HSE06 gives V6RhGa (No. 200) an electronic density of states near the Fermi level (within about 0.2 eV) of 0.715 states/eV per atom, a G_H of 87.88 GPa, an aggregate Young's modulus Y (VRH) of 232.7 GPa, a C11 of 384.5 GPa, a C12 of 138.3 GPa and a C44 of 69.94 GPa.
PBEsol gives Ge3Si (P-4m2) (at 8 GPa) a cell volume per atom of 20.3 Å³ per atom.
Measurements on TlInSe2 (I4/mcm) find a volume of 27.90 Å³/atom (diffraction). LAK gives TlInSe2 (R3m) a cell volume per atom of 29.1 Å³ per atom.
As measured, unstrained SrO (Fm-3m) has a band gap of 5.8 eV. DD-PBE0 gives SrO (P63/mmc) (on the lattice of BaO) a calculated band gap E_g of 4.34 eV.
BEEF-vdW predicts that TiIr2Ga (No. 123) has a cell volume per atom of 14.8 Å³ per atom.
HISS predicts that Au2InAlS2Se2 (No. 1) has a cell volume per atom of 24.4 Å³ per atom.
PET-MAD-S 1.6 (machine-learned potential) gives Ta2Al3Sn (Fmmm) (remark: without LO-TO splitting) a top zone-centre optical mode of 330 cm^-1.
r2SCAN gives Sc2RuAl (No. 225) a bulk modulus of 118 GPa.
PET-MAD-S 1.6 (machine-learned potential) predicts that InGaBi2 (No. 122) has a G_H of 20.21 GPa, an aggregate Young's modulus Y (VRH) of 51.18 GPa, a C11 of 54.02 GPa, a C12 of 28.17 GPa, a C13 of 27.23 GPa and a C33 of 55.02 GPa.
M06-2X predicts that carbon dioxide (CO2) (No. 62) has a calculated smallest valence-to-conduction band gap at the same k-point of 11.10 eV.
When Gd2Si2O7 (P-1) at ambient pressure is measured, the volume is 12.29 Å³/atom (diffraction). HSE06 predicts that gadolinium pyrosilicate (Gd2Si2O7) (No. 12) (P = 20 GPa) has a cell volume per atom of 11.6 Å³ per atom.
LDA gives In2Se2BrI (No. 8) (remark: doubtful: it relaxed to a cell whose proportions differ from the given one's by over 8%) an electron effective mass of 0.16 m_0.
r2SCAN predicts that MoPAs (No. 36) (remark: without LO-TO splitting) has a top zone-centre optical mode of 447 cm^-1.
SevenNet-l3i5 (machine-learned potential) predicts that Rh2Ni3 (No. 71) has a bulk modulus of 228 GPa.
DD-RSH-CAM gives cesium hexafluorobromate (CsBrF6) (No. 166) a calculated smallest valence-to-conduction band gap at the same k-point of 8.155 eV.
r2SCAN gives BaMgAg2Al (No. 119) a ρ(300 K) of 23.5 μΩ·cm.